rev-vdW-DF2 run on tetragonal PbSnO2 (P4mm), 2D form, number of layers: 2 (remark: doubtful) finished: electron affinity (EA) = 4.52 eV
PBEsol run on tetragonal zinc(II) sulfide (001) (P4_2/mnm), 7.6 Å thick film finished: electron affinity (EA) = 3.54 eV; vs experiment: ZnS (phase not stated): electron affinity = 3.9 eV (300 K)
PBE run on indium(III) phosphide (110), 8.3 Å thick film finished: electron affinity (EA) = 3.93 eV; vs experiment: electron affinity = 4.4 eV ((110) face, derived from the photoelectric threshold)
HSE06@PBE run on rock-salt sodium fluoride (001) (Fm-3m), 4.7 Å thick film finished: electron affinity (EA) = 1.06 eV
PBE0@PBE run on cubic boron monoarsenide (110), 10.1 Å thick film finished: electron affinity (EA) = 4.06 eV
PBE run on cubic magnesium telluride (110) (F-43m), 4.6 Å thick film finished: electron affinity (EA) = 3.07 eV
PBE run on GeSiO4 (Cmmm), (010) surface, 6.1 Å film finished: electron affinity (EA) = 5.38 eV
LDA run on zinc-blende aluminium nitride (110), 6.2 Å thick film finished: electron affinity (EA) = 3.56 eV; vs experiment: AlN (wurtzite, P63mc): electron affinity = 1.9 eV (298 K)
PBEsol run on indium(III) nitride (10-10), 9.2 Å thick film finished: electron affinity (EA) = 4.85 eV; vs experiment: InN (P63mc): electron affinity = 5.8 eV (approximate value)
PBEsol run on wurtzite GaAs (P63mc), (10-10) surface, 6.9 Å film finished: electron affinity (EA) = 3.93 eV; vs experiment: GaAs (cubic, F-43m): electron affinity = 4.07 eV
HSE06 run on orthorhombic PbGeSSe (100) (Pmn2_1), 8.0 Å thick film finished: electron affinity (EA) = 3.62 eV
HSE06@PBE run on NaSnN (P63mc), (11-20) surface, 5.0 Å film finished: electron affinity (EA) = 2.01 eV
r²SCAN run on wurtzite CdS (P63mc), (10-10) surface, 18.1 Å film finished: electron affinity (EA) = 4.54 eV; vs experiment: CdS (P63mc): electron affinity = 4.5 eV (n-type)
rev-vdW-DF2 run on monoclinic BiPTa2O4S4 (Cm), 2D form, number of layers: 2 (remark: doubtful) finished: electron affinity (EA) = 4.23 eV
PBE run on rhombohedral Al2AsSb (11-20) (R3m), 8.5 Å thick film finished: electron affinity (EA) = 4.13 eV
PBE+D3(BJ) run on orthorhombic cesium lead tribromide (010), 4.5 Å thick film finished: electron affinity (EA) = 2.28 eV
PBE run on thortveitite-type lutetium disilicate (110), 15.9 Å thick film finished: electron affinity (EA) = 2.47 eV
HSE06@PBE run on alpha-SnSe (Pnma), sheet, 4 layers (remark: doubtful: the step to a band edge, which was taken from another method's bands, may not hold here) finished: electron affinity (EA) = 3.44 eV; vs experiment: SnSe (orthorhombic (GeS-type, Pnma)): electron affinity = 4.03 eV ((100) face, photoemission plus optical absorption)
PBEsol run on cubic HfNF (110) (F-43m), 5.4 Å thick film finished: electron affinity (EA) = 2.26 eV
PBEsol run on orthorhombic tantalum(V) oxide (010) (Cmmm), 19.5 Å thick film finished: electron affinity (EA) = 4.75 eV; vs experiment: Ta2O5 (phase not stated): electron affinity = 3.3 eV
r²SCAN run on half-Heusler titanium cobalt antimonide (110), 6.2 Å thick film finished: electron affinity (EA) = 4.18 eV
r2SCAN+D3(BJ)-ATM run on rhombohedral Cd3Hg2S3Se2 (11-20) (R3m), 8.6 Å thick film finished: electron affinity (EA) = 4.46 eV
r²SCAN run on orthorhombic SnSiO4 (100) (Pmn2_1), 8.9 Å thick film finished: electron affinity (EA) = 5.71 eV
LDA run on rhombohedral Bi2Te2Se (R-3m), 2D form, number of layers: 2 finished: electron affinity (EA) = 4.92 eV
PBE+D3(BJ) run on trigonal MoSSe (P-3m1), 2D form, number of layers: 5 (remark: doubtful) finished: electron affinity (EA) = 4.68 eV
LDA run on GeSi2N4 (P21/m), (010) surface, 6.0 Å film finished: electron affinity (EA) = 4.83 eV
PW91 run on ScAlN2, (11-20) film, about 8 Å thick ({110} on the underlying cubic axes), with In for the outermost Al finished: electron affinity (EA) = 3.41 eV
PBE run on 4H-germanium (0001) (P6_3/mmc), H-passivated thin film, t = 13.4 Å finished: electron affinity (EA) = 4.24 eV
PBE+D4 run on In6TeSe3S2, sheet (remark: doubtful) finished: electron affinity (EA) = 4.40 eV
RPBE run on anatase TiO2 (I41/amd), (110) surface, 6.7 Å film finished: electron affinity (EA) = 4.09 eV; vs experiment: TiO2 (anatase, I41/amd): electron affinity = 4.1 eV (conduction band minimum relative to vacuum)
PBEsol run on trigonal GaBN2 (11-20) (P3m1), 4.3 Å thick film finished: electron affinity (EA) = 3.76 eV
HSE06+D3(BJ) run on rhombohedral Zn2PI (R3m), 2D form, number of layers: 2 (remark: doubtful) finished: electron affinity (EA) = 2.54 eV